{"formula": "Ba4Ta2O9", "sg": "P63/m, #176", "case": "Br(O) (4-fold site), 1 out of 18", "xc": "DFT (r2SCAN)", "substitution energy [eV]": 3.15}
{"formula": "Sc4SiAsS2", "sg": "P2/m, #10", "xc": "hybrid DFT (HSE06)", "density of states within about 0.4 eV of the Fermi level [states/eV per atom]": 0.219}
{"formula": "Pd6Ge2Sb", "sg": "P-62m, #189", "xc": "HSE03", "density of states within about 0.2 eV of the Fermi level [states/eV per atom]": 0.128}
{"formula": "Fe2ZnAl", "sg": "P4/mmm", "xc": "PET-OMat-S (machine-learned potential)", "volume [Å³ per atom]": 12.6}
{"formula": "Ca2CdAsBi", "sg": "Cmc21, #36", "xc": "DFT-PBEsol", "bulk modulus [GPa]": 40}
{"formula": "Fe3Ge", "sg": "Fm-3m, #225", "xc": "DFT (LDA)", "net magnetic moment [μB per atom]": 1.29, "experiment": "saturation moment per atom = 1.323 μB (saturation magnetisation)"}
{"formula": "Y2PtSi", "sg": "Amm2", "xc": "DFT-PBEsol", "bulk modulus [GPa]": 99}
{"formula": "YbPt2B", "sg": "P6222, #180", "case": "neutral Vac(B), 36-atom supercell, elemental reference states", "xc": "BEEF-vdW", "remark": "doubtful: it includes the strain energy of another functional's geometry", "formation energy [eV]": 1.13}